Benchmark for C3H3N3S3 (P-1)

Volume: calculated: r2SCAN+rVV10 13.25 Å³/atom | measured: 13.68 Å³/atom (diffraction)